Simulation summary

Crystal, Space group, Case, Theory, Computed smallest valence-to-conduction band gap at the same k-point [eV], expt.
AlBAs2, R3m, at 5 GPa, B3LYP, 1.972, -
GaN (gallium(III) nitride), -, -0.75% biaxial strain in the (0001) plane, DFT-PBEsol, 1.923, "unstrained GaN (wurtzite, P63mc): band gap 3.4 eV (optical)"
Ge1 Pt1 Zr1, F4̄3m, at 12 GPa, DFT (LDA), 1.905, -
AlAs (aluminium arsenide), -, -, GW (G₀W₀@LDA), 2.552, smallest direct gap 3.01 eV (300 K)
CdCl2-type CdBr2, R-3m, at 1 GPa, DFT (LDA), 2.588, CdBr2 (R-3m) at ambient pressure: band gap 4.5 eV
half-Heusler LiGaSi, -, on the lattice of LiAlSi, DFT (r2SCAN), 1.486, -
calcite-type magnesium carbonate, -, at 9 GPa, GLLB-SC, 8.827, -
PbFCl-type PbFI, -, -, HSE06@PBE, 2.621, -
Ga1 N4 Sc1 Y2, R3̄m, on the lattice of Y2ScInN4, DFT (LDA), 1.373, -
Ge3Si, P-4m2, -, HSEsol, 1.161, -
Al2 As3 B1, P3m1, -, GW (G₀W₀@PBE), 1.054, -
ZnO, F-43m, +1.5% biaxial strain in the (111) plane, GW (G₀W₀@PBE), 1.703, "unstrained ZnO (zinc blende, F-43m): band gap 3.27 eV"